Calculated properties

| compound | symmetry | case | method | remark | result | expt. |
|---|---|---|---|---|---|---|
| Sr3Ir | P6322 | - | HSE06 | without LO-TO splitting | maximum zone-center phonon frequency (no LO-TO splitting) 150 cm⁻¹ | - |
| ordered Si₀.₃₇₅Ge₀.₆₂₅ | R3m | (0001) in-plane biaxial strain of +3% | evGW0@r2SCAN | - | calculated smallest valence-to-conduction band gap at the same k-point 0.593 eV | - |
| SbOBr | P4/nmm | (001) in-plane biaxial strain of +1.5% | PBEsol | - | calculated smallest valence-to-conduction band gap at the same k-point 1.906 eV | - |
| CaAg₆Ga₂ | P4/mmm | - | WC | doubtful: the k-mesh, or the interpolation on it, may be too coarse | electronic DOS in a window of about ±0.2 eV centered on the Fermi energy 0.285 states/eV per atom | - |
| K8NaLi3As4 | Imm2 | - | PBEsol | - | volume 29.6 Å3/atom | - |
| ordered InP₀.₅Sb₀.₅ | Pmc2₁ | - | PBEsol | - | formation energy per atom -0.10 eV per atom | - |
| C26H8Br2F14N2O4 | P-1 | at 0.5 GPa | r2SCAN+rVV10 | - | calculated electronic band gap 1.91 eV | - |
| AlB4N3P2 | Fmm2 | - | GFN1-xTB (tight binding) | doubtful | directionally averaged hole effective mass (harmonic mean) 0.395 m_e | - |
| C₆H₁₄N₂ | P2₁/c | (001) in-plane biaxial strain of +1.5% | r2SCAN+D3(BJ) | - | volume 7.7 Å3/atom | unstrained C6H14N2 (P21/c): volume 8.56 Å³/atom (170 K, diffraction) |
| AgCu3Zn4 | P4/mmm | - | r2SCAN | - | calculated electronic band gap 0.00 eV | - |
| LiIr₂AgO₆ | R3 | - | vdW-DF-cx | doubtful: it includes the strain energy of another functional's geometry | formation energy per atom -0.91 eV per atom | - |
| ZrMoCN | P3m1 | - | r2SCAN-L | - | calculated electronic band gap 0.00 eV | - |
| Sc₂CI₂ | P3̄m1 | (0001) in-plane biaxial strain of -1% | vdW-DF3-opt1 | - | strain-induced change in total energy 2.340 meV per atom; average in-plane normal stress (+ tensile, − compressive) -1.601 GPa | - |
| NaLiBeGeSe4 | I-4 | +0.5% uniaxial strain along [001] | r2SCAN | - | volume 23.1 Å3/atom | - |
| V₃S₄Se₂ | P3m1 | - | HSE06+D3(BJ) | - | volume 17.6 Å3/atom | - |
| Ni3Tl2SeS | R3m | - | r2SCAN | - | elastic stiffness constant C33 88.71 GPa; elastic stiffness constant C44 30.58 GPa; Poisson's ratio (Hill) 0.333; longitudinal wave speed cL in a polycrystal 3.187 km/s; polycrystalline shear wave velocity 1.595 km/s; θD from elastic constants 203.9 K | - |
| MnTe | F-43m | - | PBEsol+SOC | - | electronic DOS in a window of about ±0.2 eV centered on the Fermi energy 0.618 states/eV per atom; maximum local spin moment 4.251 μ_B; maximum magnitude of the site-projected orbital moment 0.031 μ_B | MnTe (NiAs type, P63/mmc): ordered moment 5 μB (for Mn) |
| CdAuF₅ | P1̄ | at the lattice parameters of CaAuF₅ | HSE06 | - | calculated electronic band gap 4.12 eV | - |
| LuSiO | R3̄m | [112̄0], [11̄00] shear strain component = +1.12% | WC | - | strain-induced change in total energy 0.415 meV per atom; shear stress component 0.739 GPa | - |
| Pb₃SnSeTe₂S | C2 | - | PBEsol | - | formation energy per atom -0.40 eV per atom | - |
| Ba3SrAu2O | C2/m | +0.5% uniaxial strain along [010] | MACE-MPA-0 (machine-learned potential) | - | strain-induced change in total energy 0.098 meV per atom; stress along the uniaxial loading direction (positive for tension) 0.190 GPa | - |
| BN | F-43m | +2.4% shear strain between [110] and [001] | PET-OMAD-S+D3(BJ) (machine-learned potential) | - | strain-induced change in total energy 4.229 meV per atom; shear stress component 10.01 GPa | - |
| Ti₅Fe₄Ni | P4/mmm | - | SevenNet-0 (machine-learned potential) | - | volume 13.1 Å3/atom | - |
| MnFe3PdNi5 | Pmm2 | - | PBEsol | - | net magnetic moment μ 1.38 Bohr magnetons per atom | - |